Sc2Ir5Si2B (P4/mbm) | DFT-r2SCAN | mean atomic volume 14.3 Å^3/atom
Ca(BrO3)2 (P-3) | DFT-r2SCAN | ρ 3.40 g/cm³ | E_hull (compound itself excluded from the hull) 113 meV atom⁻¹ | cohesive energy of the solid 3.10 eV atom⁻¹
monoclinic Ag2Cu3O6 (silver copper oxide) (C2/m, No. 12) | DFT-r2SCAN (remark: the magnetic order is undecided) | magnetic moment per atom 0.08 μ_B/atom
La3Th9Sb13Te3 (R3) | r²SCAN+rVV10 | mean atomic volume 30.5 Å^3/atom
monoclinic Mn2TiO5 (manganese titanium oxide) (Cc, No. 9) | a test of r²SCAN+U's magnetic order (no splitting calculated) (remark: not an altermagnet) | HSE06 mean altermagnetic band splitting 0.000 eV
monoclinic Y3NiHfN5 (yttrium nickel hafnium nitride) (C2/m, No. 12) | DFT-r2SCAN | formation energy per atom -1.62 eV atom⁻¹
monoclinic YNi2F7 (yttrium nickel fluoride) (P21, No. 4) | r²SCAN+U | magnetic moment per atom 0.00 μ_B/atom
Mg9FeO10(OH)2 (P3m1) | DFT-HSE06 | calculated band-gap energy 2.00 eV
YV4O8 (P21/c) | DFT-r2SCAN | magnetic moment per atom 0.54 μ_B/atom
NaFeO3 (C2/m) | DFT-r2SCAN | bulk modulus B0 94 GPa
tetragonal Tl2NiF6 (thallium nickel fluoride) (P42/mmc, No. 131) | DFT-HSE06 | calculated band-gap energy 3.28 eV
orthorhombic Sn4Ge (tin germanide) (Imma, No. 74), (011) surface plane | DFT-r2SCAN | work function Φ 4.68 eV
CuAs2 (P21/c) | DFT-HSE06 | mean atomic volume 19.6 Å^3/atom
trigonal GeO6RuY (P-31c, No. 163) | DFT-r2SCAN | magnetic moment per atom 0.00 μ_B/atom
dry ice (carbon dioxide) | DFT-r2SCAN | ρ 1.68 g/cm³ | E_hull (compound itself excluded from the hull) -208 meV atom⁻¹ | cohesive energy of the solid 5.80 eV atom⁻¹; vs experiment: density 1.56 g/cm³ (cubic, 194 K)
CuFeF6 (R32) | r²SCAN+U | resultant moment per magnetic site with spin orientations relaxed 0.00 μB
rhombohedral C4SbZr5 (R-3m, No. 166) | DFT-r2SCAN | calculated band-gap energy 0.00 eV
Ga3Ge2 (P-3m1) | DFT-r2SCAN | calculated band-gap energy 0.00 eV
Na2Li2Mn2P2S (I4mm), (107) surface | DFT-r2SCAN | surface energy per unit area 0.65 J/m²
trigonal intermetallic FePd2Al3 (P-3m1, No. 164), double counting: fixed, bands: pbesol, kelvin: 600 | PBEsol+DMFT at 600 K with a fixed double counting | magnetic-ion contribution to the states at the poorer edge of the DMFT gap (0 if there is no gap or a wide band sets it) 0.00 %
monoclinic MoOS3Sr2 (P21, No. 4) | DFT-r2SCAN | calculated band-gap energy 0.21 eV
tetragonal AgCuFe2Se4 (silver copper iron selenide) (I-4, No. 82) | DFT-HSE06 | calculated band-gap energy 1.42 eV
tetragonal iron monoxide (FeO) (I4/mmm, No. 139) | r²SCAN+U | largest local moment 3.37 μB | magnetization 0.00 T | FM stabilisation energy against the most favourable competing order -59.4 meV per magnetic atom; vs experiment: FeO (Fm-3m): ordered moment 4.03 μB (for Fe, for the composition Fe₀.₉₉O, at 8 K, by neutron diffraction, on a powder)
Y2WN4 (Pnma), no spin | DFT-r2SCAN | formation energy per atom -1.50 eV atom⁻¹
trigonal CoHf2Se6 (cobalt hafnium selenide) (P-3m1, No. 164) | r²SCAN+rVV10 | formation energy per atom -1.09 eV atom⁻¹
MnAu6Zn (P4/mmm) | DFT-r2SCAN | magnetic moment per atom 0.00 μ_B/atom
tetragonal CoMo12O48Si3Zn5 (I-4, No. 82) | r²SCAN+U | formation energy per atom -1.92 eV atom⁻¹
rhombohedral Mn3OsIr8B4 (manganese osmium iridium boride) (R3m, No. 160) | DFT-r2SCAN | shear modulus μ 133 GPa | elastic modulus (E) 343 GPa
cubic intermetallic TaMn(210) surface (Pm-3m, No. 221), nonmagnetic calculation | DFT-r2SCAN | surface energy per unit area 3.68 J/m²
monoclinic Li10MnO6 (lithium manganese oxide) (Pc, No. 7) | r²SCAN+U | mean atomic volume 8.8 Å^3/atom
tetragonal GaV2O4 (gallium vanadium oxide) (I41/amd, No. 141) | r²SCAN+U | bulk modulus B0 207 GPa
YMgFe2 (P4/nmm) | DFT-r2SCAN | magnetic moment per atom 0.00 μ_B/atom